- LiBO2 (P21/c): DFT (PBEsol) volume per atom 9.3 Å³/atom [experiment: volume 9.26 Å³/atom (diffraction)]
- C6 Si5 Sn1 (P31m): PET-OMat-S (machine-learned potential) volume per atom 11.3 Å³/atom
- mercury telluride (P6_422): Stillinger-Weber (force field) volume per atom 31.3 Å³/atom [experiment: HgTe (F-43m): volume 33.70 Å³/atom (diffraction)]
- Ba2 Cd1 Ge1 O5 (Pmm2), under 6 GPa: MACE-MPA-0 (machine-learned potential) volume per atom 16.3 Å³/atom
- Cs3BrI2 (I4/mmm), -2.25% biaxial strain in the (001) plane: SevenNet-l3i5 (machine-learned potential) volume per atom 55.2 Å³/atom
- Rh5B4 (P63/mmc), -0.5% uniaxial strain along [11-20]: DFT (PBEsol) volume per atom 10.7 Å³/atom [experiment: unstrained Rh5B4 (P63/mmc): volume 10.72 Å³/atom (diffraction)]
- copper cadmium tin oxide Cu2CdSnO4 (C2/m), ε_biax = -2% in the (001) plane: DFT (PBEsol) volume per atom 13.6 Å³/atom
- Mg1 Pb2 S2 Se1 (Imm2), ε_biax = +0.5% in the (100) plane: DFT (PBE) volume per atom 25.3 Å³/atom
- Ge1 In1 O7 Sc1 Si1 (C2), C2 ordering, 0% unlike pairs: SevenNet-l3i5 (machine-learned potential) volume per atom 12.6 Å³/atom
- PtNi2 intermetallic (Cmmm): MEAM (force field) volume per atom 12.3 Å³/atom
- As2 Ga1 In2 Sb1 (Imm2): PET-OMat-S (machine-learned potential) volume per atom 29.7 Å³/atom
- C3 Ge5 (Pm), under 3 GPa: DFT (PBEsol) volume per atom 13.4 Å³/atom